Simulation summary

CrFeO<sub>3</sub> (No. 161), +2% (0001) biaxial strain, out-of-plane dimension fixed
functional: GGA-PBE
largest spin moment on one atom: 3.692 μB
mean in-plane stress, positive in tension: 8.796 GPa

Nd2O3 (P-3m1), +1.5% biaxial strain in the (0001) plane, other dimensions held
functional: GGA-PBEsol
largest spin moment on one atom: 2.816 μB
energy relative to the unstrained cell: -8.153 meV/atom
mean in-plane stress, positive in tension: 4.184 GPa
expt.: unstrained Nd2O3 (trigonal A-type, P-3m1): ordered moment 1.87 μB (ceramic, for Nd, 0.28 K, neutron powder diffraction)

calcite-type CCoO<sub>3</sub>, -1.5% strain applied along the [0001] axis
functional: PBE+U
largest spin moment on one atom: 2.731 μB

K2SrNiN6O12 (Fm-3), at 4.5 GPa
functional: GGA-PBEsol
largest spin moment on one atom: 1.349 μB